Calculated properties

With LDA, we obtain for NaRhS2 (R-3m) a CBM effective mass of 0.33 m0. With r2SCAN, we obtain for tetragonal TiCd2O4 (P4322, #95) a CBM effective mass of 0.44 m0. With rSCAN, we obtain for orthorhombic tin(II) bromide (Pnma, #62) (ε_[001] = -1.5%, uniaxial) a CBM effective mass of 0.55 m0. Calculations on monoclinic C4H10F4GeS2 (P21/c, #14) (at a pressure of 4.5 GPa) with HSE06+D3(BJ) yield a CBM effective mass of 1.70 m0. With HISS, we obtain for monoclinic Ge2H12Ga2N2 (P21/c, #14) a CBM effective mass of 1.05 m0. With HLE17, we obtain for CsH3Cd2S2O10 (C2/m) a CBM effective mass of 0.58 m0. With rVV10, we obtain for triclinic C13H17F2N5O2Pt (P-1, #2) (remark: doubtful) a CBM effective mass of 2.85 m0. Calculations on orthorhombic gallium(III) oxide (Pnma, #62) (ε_[100] = +1.5%, uniaxial) with rev-vdW-DF2 yield a CBM effective mass of 0.24 m0. Experiment gives unstrained Ga2O3 (beta, monoclinic, C2/m) an electron mass of 0.28 m_e. With BLYP, we obtain for corundum-type indium(III) oxide (ε_[1-100] = -1.5%, uniaxial) a CBM effective mass of 0.16 m0. Measurements on unstrained In2O3 (cubic, Ia-3) find an electron mass of 0.3 m_e. With PBEsol, we obtain for orthorhombic InSc3YN5 (Imm2, #44) a CBM effective mass of 0.29 m0. With PBEsol+D3(BJ), we obtain for montroydite (HgO) (Pnma) (-1.5% uniaxial strain along [100]) (remark: doubtful: it relaxed to a cell whose proportions differ from the given one's by over 8%) a CBM effective mass of 0.58 m0. With GLLB-SC, we obtain for monoclinic CdPb3SeTe3 (Cm, #8) (biaxial ε∥ = +1%, (001) plane) a CBM effective mass of 0.21 m0. Calculations on cubic AuScSr2O6 (Fm-3m, #225) (at a pressure of 9 GPa) with mTASK (remark: doubtful) yield a CBM effective mass of 0.44 m0. With HSE06, we obtain for Cs2SeS2 (Cmc21) a CBM effective mass of 0.63 m0. Calculations on orthorhombic SeOH2 (Pca21, #29) with TASK yield a CBM effective mass of 0.72 m0. Calculations on MgCdZn2S4 (R3m) (-0.75% biaxial strain in the (0001) plane) with LDA yield a CBM effective mass of 0.17 m0. With PBEsol, we obtain for K3Na2Br5 (I4/mmm) a CBM effective mass of 0.36 m0. Calculations on monoclinic ordered GaP0.6As0.4 (C2, #5) ((010)-plane biaxial strain: -3%, cell clamped out of plane) with PBEsol yield a CBM effective mass of 0.30 m0. With MGGAC, we obtain for monoclinic HfLi2K2Se4 (C2/m, #12) (remark: doubtful) a CBM effective mass of 0.55 m0. With rVV10, we obtain for trigonal PtNiO4 (P-3m1, #164) (ε_[0001] = -2%, uniaxial) (remark: doubtful: the gap is so narrow that the bands may be inverted) a CBM effective mass of 1.18 m0. With HSE06, we obtain for orthorhombic indium vanadate ((001)-plane biaxial strain: +3%, cell clamped out of plane) a CBM effective mass of 1.86 m0. Calculations on monoclinic ordered GeTe0.5S1.5 (C2, #5) (ε_[010] = -1%, uniaxial) with r2SCAN yield a CBM effective mass of 0.69 m0. With r2SCAN, we obtain for Ca4Zr3TiO12 (P4/mmm) (at 2 GPa) a CBM effective mass of 0.75 m0. With LDA, we obtain for SnSi3O8 (C2) a CBM effective mass of 0.74 m0.